Calculated properties

Calculations on Pu$_4$Bi$_3$Sb (Pm$\bar{3}$m, cubic) with BEEF-vdW yield a cell volume per atom of 33.8 Å³ per atom. With DFT-PBEsol, we obtain for Sr$_3$Mn$_2$NiO$_9$ (P$\bar{3}$m1, trigonal) a cell volume per atom of 10.8 Å³ per atom. With DFT-PBEsol, we obtain for La$_5$TaNbO$_{12}$ (C2, monoclinic) a cell volume per atom of 15.2 Å³ per atom. With PET-MAD-S 1.6 (machine-learned potential), we obtain for CsF$_2$ (I4/mmm, tetragonal) a cell volume per atom of 22.2 Å³ per atom. With vdW-DF2, we obtain for SbSe$_2$ (P$\bar{3}$m1, trigonal) (remark: doubtful: it relaxed to a cell whose proportions differ from the given one's by over 8%) a cell volume per atom of 29.6 Å³ per atom. With MACE-MPA-0 (machine-learned potential), we obtain for MnCoPdAu$_6$ (Cm, monoclinic) a cell volume per atom of 16.8 Å³ per atom. With DFT-PBEsol, we obtain for VCo2Ga (Fm-3m) a cell volume per atom of 11.5 Å³ per atom. Experiment gives it a volume of 12.08 Å³/atom (diffraction). Calculations on Cs$_3$RbSc$_4$S$_8$ (R3m, rhombohedral) with MACE-MPA-0 (machine-learned potential) yield a cell volume per atom of 26.0 Å³ per atom. Calculations on Sc$_3$Se (Cmcm, orthorhombic) with DFT (r2SCAN) yield a cell volume per atom of 21.3 Å³ per atom. Calculations on Ba$_2$LiCuAs$_2$ (Amm2, orthorhombic) with DFT (r2SCAN) yield a cell volume per atom of 30.5 Å³ per atom. With DFT-PBEsol, we obtain for ordered Sn$_{2.5}$Si$_{0.5}$N$_4$ (Pm, monoclinic) a cell volume per atom of 15.2 Å³ per atom. Calculations on WSi3C4 (Cm) with PET-OMAD-S (machine-learned potential) yield a cell volume per atom of 11.0 Å³ per atom. With DFT-PBEsol, we obtain for Cu$_3$AgCd$_2$Ge$_2$Te$_8$ (C2, monoclinic) a cell volume per atom of 28.8 Å³ per atom. Calculations on Ca$_2$TiSiSe$_2$O$_{12}$ (C2, monoclinic) with hybrid DFT (HSE06) yield a cell volume per atom of 11.5 Å³ per atom. With vdW-DF-cx, we obtain for LaSc2AlO6 (R3) a cell volume per atom of 11.5 Å³ per atom. Calculations on TiCu$_2$F$_8$ (P$\bar{3}$m1, trigonal) with DFT (r2SCAN) yield a cell volume per atom of 11.9 Å³ per atom. With MACE-MPA-0 (machine-learned potential), we obtain for CdCo$_2$F$_6$ (P$\bar{3}$1m, trigonal) a cell volume per atom of 13.5 Å³ per atom. Calculations on SrFeOsO$_6$ (P312, trigonal) with DFT-PBEsol (remark: doubtful) yield a cell volume per atom of 13.0 Å³ per atom. With SG4, we obtain for Hf$_2$TaNbN$_2$ (P4mm, tetragonal) a cell volume per atom of 13.8 Å³ per atom. With DFT-PBEsol, we obtain for La$_2$Y$_3$Pd$_2$ (P$\bar{1}$, triclinic) a cell volume per atom of 27.0 Å³ per atom. With MACE-MPA-0 (machine-learned potential), we obtain for SnSi$_3$C$_2$Ge$_2$ (Fmm2, orthorhombic) (remark: doubtful: it relaxed to a cell whose proportions differ from the given one's by over 8%) a cell volume per atom of 16.7 Å³ per atom. Calculations on CaRu$_4$Sn$_6$ (I$\bar{4}$2m, tetragonal) with DFT (r2SCAN) yield a cell volume per atom of 21.2 Å³ per atom. With hybrid DFT (HSE06), we obtain for NaAg3ZrSe3S (R3m) a cell volume per atom of 27.7 Å³ per atom. Calculations on Ti$_5$Pd$_6$Al (Immm, orthorhombic) with DFT (r2SCAN) yield a cell volume per atom of 15.2 Å³ per atom. With MACE-MPA-0 (machine-learned potential), we obtain for Zr$_5$Fe$_4$Co (P4/mmm, tetragonal) a cell volume per atom of 16.1 Å³ per atom. Calculations on lead(II) oxide (P2$_1$2$_1$2$_1$, orthorhombic) with DFT-PBEsol yield a cell volume per atom of 18.7 Å³ per atom. Experimentally, PbO (P4/nmm) has a volume of 19.68 Å³/atom (77 K, diffraction). With PET-MAD-S 1.6 (machine-learned potential), we obtain for V$_7$Ru$_5$ (Cmmm, orthorhombic) a cell volume per atom of 13.3 Å³ per atom. Calculations on LiTiRhPb (F$\bar{4}$3m, cubic) with PBEsol+SOC yield a cell volume per atom of 15.7 Å³ per atom. Calculations on tin monophosphide (R$\bar{3}$m, rhombohedral) with rev-vdW-DF2 yield a cell volume per atom of 26.9 Å³ per atom. Calculations on ZrSnSe$_4$ (Imm2, orthorhombic) with r2SCAN+rVV10 yield a cell volume per atom of 26.5 Å³ per atom. With DFT-PBEsol, we obtain for Sc$_4$Si$_2$C (Fmmm, orthorhombic) a cell volume per atom of 18.3 Å³ per atom. Calculations on BaSrLa$_8$Mg$_2$ (I4/mmm, tetragonal) with SevenNet-l3i5 (machine-learned potential) yield a cell volume per atom of 37.4 Å³ per atom.